Computed values

| crystal | space group | system | experiment | functional | remark | theoretical energy gap [eV] |
|---|---|---|---|---|---|---|
| trigonal LiSrZnF6 | P312, No. 149 | (11-20) surface, 7.7 Å thick | - | hybrid DFT (HSE06) | - | 0.00 |
| tetragonal Y5Bi4Se | I4/m, No. 87 | (100) surface, 4.8 Å thick | - | HISS | - | 0.00 |
| hexagonal Co4PtNi | P6/mmm, No. 191 | (11-20) surface, 4.0 Å thick | - | hybrid DFT (HSE06) | - | 0.00 |
| NbMoSi | Pnma | (001) surface, 4.0 Å film | - | hybrid DFT (HSE06) | - | 0.00 |
| hexagonal V4InC2As | P-6m2, No. 187 | - | - | r2SCAN+SOC | - | 0.00 |
| orthorhombic Mg3Y2Co2 | Cmmm, No. 65 | (100) surface, 7.4 Å thick | - | HISS | - | 0.00 |
| tetragonal ZrInAl2 | I-4m2, No. 119 | - | - | DFT (PBEsol) | - | 0.00 |
| cubic MnRh2Ga | Fm-3m, No. 225 | (110) surface, 4.2 Å thick | - | DFT (r2SCAN) | - | 0.00 |
| rhombohedral Cs4KH5 | R-3m, No. 166 | - | - | N12-SX | - | 3.31 |
| trigonal KMnVF6 | P312, No. 149 | (11-20) surface, 10.9 Å thick | - | r2SCAN+rVV10 | - | 1.07 |
| tetragonal ScTi4Ir5 | P4/mmm, No. 123 | - | - | hybrid DFT (HSE06) | - | 0.00 |
| RuPd2NiGe2 | P42/nmc | (001) surface, 6.4 Å film | - | hybrid DFT (HSE06) | - | 0.00 |
| tetragonal SrMnSb2 | P4/nmm, No. 129 | - | - | mBEEF | not the ground state | 0.00 |
| orthorhombic NbRu2NiAl2 | Amm2, No. 38 | (010) surface, 8.4 Å thick | - | DFT (r2SCAN) | - | 0.00 |
| PdNiSn4 | P4/mmm | (101) surface, 11.0 Å film | - | HISS | - | 0.00 |
| monoclinic BaLa2SnO6 | P21/c, No. 14 | - | - | hybrid DFT (HSE06) | - | 5.08 |
| monoclinic Zr3PdNi3P4 | Pm, No. 6 | - | - | DFT (PBEsol) | - | 0.00 |
| monoclinic Pb2Sn2STe3 | C2/m, No. 12 | - | - | PBE0 | - | 1.03 |
| trigonal SrVZnF6 | P312, No. 149 | (11-20) surface, 10.8 Å thick | - | hybrid DFT (HSE06) | - | 2.65 |
| Sc3AsTe | P21/m | (010) surface, 5.9 Å film | - | hybrid DFT (HSE06) | - | 0.00 |
| rhombohedral Sc2Pd3Sn2 | R3m, No. 160 | (11-20) surface, 11.3 Å thick | - | hybrid DFT (HSE06) | - | 0.00 |
| tetragonal LaIrRhSnP | P4/nmm, No. 129 | (100) surface, 8.2 Å thick | - | hybrid DFT (HSE06) | - | 0.00 |
| In5NP3As | Cm | (010) surface, 8.1 Å film | - | HISS | - | 2.00 |
| trigonal V4Au2CN | P-3m1, No. 164 | (10-10) surface, 5.0 Å thick | - | DFT (r2SCAN) | doubtful | 0.00 |
| tetragonal BaO2 | - | (100) surface, 3.8 Å thick | - | hybrid DFT (HSE06) | - | 3.72 |
| tetragonal FeCo4Ga5 | P4/mmm, No. 123 | - | - | DFT (r2SCAN) | - | 0.00 |
| monoclinic MgLi2SiSTe3 | Cm, No. 8 | - | - | hybrid DFT (HSE06) | - | 2.15 |
| orthorhombic Nb3Ag2 | Fmmm, No. 69 | - | - | hybrid DFT (HSE06) | - | 0.00 |
| orthorhombic Mg2InBi | Pmmn, No. 59 | (100) surface, 13.3 Å thick | - | hybrid DFT (HSE06) | - | 0.00 |
| monoclinic PdBr3 | C2/m, No. 12 | - | - | rVV10 | - | 0.00 |
| LiAlSe2 | I-42d | - | LiAlSe2 (Pna21): band gap 3.6 eV (powder, optical band gap) | evGW@r2SCAN | - | 4.81 |
| monoclinic RuBiSb | P21/c, No. 14 | (100) surface, 11.4 Å thick | - | hybrid DFT (HSE06) | - | 0.00 |